Calculated properties

LiAlS2 [Pna21] by r2SCAN+rVV10 => average volume per atom 19.6 Å^3/atom
trigonal W2Tm3O3S4Cl3 [P3] by vdW-DF-cx => average volume per atom 18.9 Å^3/atom
ThAsH [P4/nmm] by DFT-PBE => formation energy per atom -0.98 eV per atom
orthorhombic AlCs2BS4 [Fddd] by r2SCAN+rVV10 => average volume per atom 27.9 Å^3/atom
orthorhombic Al4Au3LiGe [Imm2] by DFT-PBEsol => magnetic moment per atom 0.00 μB/atom
WO3 [P31m] by r2SCAN+U => density 6.36 g/cm3, energy relative to the most stable decomposition products 13 meV per atom; vs lab value: WO3 (P21/c): density = 7.16 g/cm³ (crystalline, approximate)
monoclinic NbLi2SbO6 [C2] by DFT (r2SCAN) => r2SCAN electronic dielectric constant 3.79
orthorhombic GeNbTe [Immm] by DFT (r2SCAN) => calculated energy gap 0.00 eV
tetragonal OsO2Cl [P4/mmm] by DFT-PBEsol => magnetic moment per atom 0.00 μB/atom
monoclinic ordered K0.5Na0.5BeF3 [C2/c] by r2SCAN+rVV10 => lowest optical phonon frequency at Γ 35 1/cm, top of the phonon spectrum at Γ with the LO–TO correction applied 1054 1/cm
ScCuSn [P63mc], compare: structure by LDA against the same structure => total energy in the local density approximation minus that of the lower structure in the attempt's report 7 meV per atom
ZnTe [F-43m] by at 0 K, r2SCAN+rVV10 => maximum r_ij^S 4.15 pm/V, highest clamped EO figure of merit n³r 90.9 pm/V, maximum clamped electro-optic figure of merit n³r/ε (ε along the field) 8.81 pm/V
trigonal magnesium gallium sulfide (MgGa2S4) [P-3m1] by r2SCAN+rVV10 => formation energy per atom -1.08 eV per atom
orthorhombic stannous sulfide (SnS) [Pnma] by HSE06+D3 => average volume per atom 23.2 Å^3/atom; vs lab value: volume = 24.19 Å³/atom (diffraction)
BaCd2Bi2 [I4/mmm] by r2SCAN+rVV10 => density 8.08 g/cm3, energy relative to the most stable decomposition products 17 meV per atom, cohesive energy (E_coh) 2.51 eV per atom, N(E_F) 0.077 per eV per atom
orthorhombic caesium tin chloride (CsSnCl3) [Cmcm] by r2SCAN+rVV10 => calculated energy gap 2.45 eV; vs lab value: CsSnCl3 (phase not stated): band gap = 2.8 eV